Compound  Symmetry  Theory  Average volume per atom [Å³/atom]  experimental value
CaGa2As2O7  R32  DFT (r2SCAN)  15.2  -
AgCuS2O8  C2/m  DFT (r2SCAN)  12.1  -
Ni7Ba2F18  P-1  r2SCAN+U  12.3  volume 12.29 Å³/atom (diffraction)
Dy4Ba3O9  R32  DFT (r2SCAN)  17.0  Dy4Ba3O9 (R3): volume 17.13 Å³/atom (diffraction)
TiPb3O5  P21  DFT (r2SCAN)  18.1  -
SrGeO4H2  I-42d  DFT (r2SCAN)  11.3  -
LuLiCs2Cl6  Fm-3m  r2SCAN+rVV10  27.4  -
Rh3HoSi2  P6/mmm  DFT (r2SCAN)  15.8  -
MnSbO  P4/nmm  r2SCAN+rVV10  19.4  -
MgGe2O5  C2/c  DFT (r2SCAN)  10.6  -
ordered In0.5Al0.5Se  I4/mcm  r2SCAN+rVV10  25.1  -
Rb2AgVS4  Fddd  r2SCAN+rVV10  27.4  volume 28.16 Å³/atom (diffraction)
NbSe2Cl2  P-1  r2SCAN+rVV10  23.8  volume 23.68 Å³/atom (diffraction)
LiSr2CN2Br3  Fd-3m  DFT (r2SCAN)  21.8  -
Pb2HF10P  P-1  r2SCAN+rVV10  12.8  -
Ca3C3S  Cm  DFT (r2SCAN)  17.5  -
SnCoO3  R3c  r2SCAN+U  11.3  -
MgMnF4  P21/c  r2SCAN+U  12.0  -
SmRbS2  R-3m  r2SCAN+rVV10  28.2  volume 28.34 Å³/atom (293 K, diffraction)
ScBi3O7  C2221  DFT (r2SCAN)  14.2  -
Gd2OS2  P21/c  DFT (r2SCAN)  20.0  volume 19.89 Å³/atom (293 K, diffraction)
RuTiBiO6  P312  DFT (r2SCAN)  12.6  -
BaCaAs2  P-6m2  r2SCAN+rVV10  31.1  -
orthorhombic SnTi3  -  DFT (r2SCAN)  18.1  -